Simulation summary

At the r²SCAN level, CsBeNbO₄ (space group F-43m) shows a net magnetization of 0.00 μB/atom.
At the r²SCAN level, Mg2Ir (space group I4/mmm) shows a formation enthalpy of -0.35 eV/atom.
According to r²SCAN, Sr₂NF (space group R-3m) has an ε(0) of 20.4.
According to r²SCAN+rVV10, Ba2CuSbF2 (space group R3m) has an atomic volume of 24.3 Å³ per atom.
At the r²SCAN level, Y₂B₃C₂ (space group Cmmm) shows an atomic volume of 12.1 Å³ per atom. In the lab, it shows a volume of 12.16 Å³/atom (diffraction).
At the PBEsol with the coupling to phonons level, LaRhSi₂ (space group Cmcm) shows a Sommerfeld constant γ of 7.70 mJ/(mol K²).
At the r²SCAN level, CsHfReO6 (space group Imma) shows a net magnetization of 0.00 μB/atom.
At the anisotropic Eliashberg theory in PBEsol level, Ti₃Ta₂Sb (space group P4/mmm) shows a Tc obtained by solving the anisotropic Eliashberg equations of 5.0 K.
According to r²SCAN, averaged at 300 K, delafossite AgAlO2 (space group R-3m) has a mean hole effective mass mh* of 1.37 m_e.
At the HSE06 level, CsAl₂OF₅ (space group I4₁md) shows a calculated band gap Eg of 7.01 eV.
At the PBEsol level, NdRe₄Si₂ (space group Cmmm) shows an atomic volume of 16.7 Å³ per atom.
At the r²SCAN+rVV10 level, La₂SiBr₂ (space group C2/m) shows a density ρ of 4.91 g/cm^3, a decomposition energy (negative if stable) of 58 meV/atom, an E_coh of 4.84 eV/atom and a D(EF) of 0.38 per eV per atom.
At the r²SCAN with spin-orbit coupling level, Tl₄MgTe₃ (space group I4/mcm) shows a r2SCAN+SOC band gap of 0.19 eV.
At the r²SCAN level, SrMg4Sb2Te2 (space group R-3m) shows an electron effective mass m* of 0.38 m_e.
According to r²SCAN, MgNiSi (space group Pnma) has a formation enthalpy of -0.43 eV/atom.
At the HSE06 level, InBr₂ (space group Pnna) shows a calculated minimum vertical gap between the valence and conduction bands of 2.80 eV.
At the r²SCAN level, La3GaN (space group Cmcm) shows a largest atomic magnetic moment of 0.10 Bohr magnetons, a magnetisation μ0M of 0.08 T and a Fermi-level spin polarization magnitude of 30 %.
At the an optimally tuned hybrid (PBE-based, with a spin-orbit correction) level, rhombohedral ZnIn₂S₄ shows a calculated band gap indirectness (E_dir − Eg) from the optimally tuned hybrid of 0.00 eV.
At the r²SCAN+rVV10 level, Sn₄Bi₃ (space group R-3m) (nonmagnetic calculation) shows a density ρ of 8.50 g/cm^3, an E_coh of 2.99 eV/atom and a D(EF) of 0.424 per eV per atom.
At the HSE06 level, ZnSnO₃ (space group R3m) shows a net magnetization of 0.00 μB/atom.
At the r²SCAN+rVV10 level, BSeCl (space group Pnma) shows a formation enthalpy of -0.58 eV/atom.
According to r²SCAN+rVV10, Tl₂PdSiS₄ (space group I4/mcm) has a m*_DOS,e of 1.18 m_e, a lightest principal electron mass of 0.152 m_e, an electron effective mass in the heaviest direction of 0.982 m_e, an energy separation to the next conduction band at the CBM of 0.37 eV, a density of states effective mass of holes mdh of 0.596 m_e and a smallest principal effective mass of holes of 0.431 m_e.
At the r²SCAN, from the Fermi surface level, ZrMnAs (space group P-62m) shows an average plasma frequency of 2.18 eV.
At the r²SCAN level, Sc₂CO (space group P4/mmm) shows a formation enthalpy of -2.10 eV/atom.